Calculated properties

formula & symmetry & case & measured & method & remark & result \\
\hline
Zr$_{3}$NiO & No. 63 & - & - & DFT (LDA) & - & average DOS within approximately ±0.4 eV of the Fermi level 0.714 states/eV per atom \\
La$_{2}$NiTiO$_{6}$ & No. 148 & - & - & DFT-HSE06 & not the ground state & a 5.580 Å; length of lattice vector c 13.35 Å; density ρ 6.649 g/cc; ⟨d$_{NN}$⟩ 2.043 Å; minimum distance between any two atoms 1.942 Å \\
Lu$_{2}$BiO$_{2}$ & - & film, in (101) orientation,, thickness: approx. 7 Å, indexing: ordered cell & - & DFT-HSE06 & doubtful & work function φ 2.80 eV \\
TiNbAu & No. 129 & (100) slab, thickness t = 8.3 Å & - & DFT-PBEsol & - & calculated band gap E$_{g}$ 0.00 eV \\
CoPt$_{4}$ & No. 166 & (10-11) slab, thickness t = 9.4 Å & - & DFT-PBEsol & - & surface formation energy 2.24 J/m² \\
Hf$_{2}$SSe$_{3}$ & No. 10 & ultrathin sheet, 2-layer stack & bulk Hf2SSe3 (alloy, P-3m1): band gap = 1.35 eV (300 K, optical absorption edge) & HISS+SOC & - & calculated minimum vertical band gap 1.534 eV \\
V$_{3}$MoGe$_{8}$ & No. 71 & - & - & DFT-r2SCAN & - & V–neighbour distance averaged over the 10 closest atoms 2.681 Å \\
Mn$_{2}$AlSi & No. 123 & - & - & DFT-HSE06 & doubtful: it includes the strain energy of another functional's geometry & formation energy per atom 0.36 eV/atom \\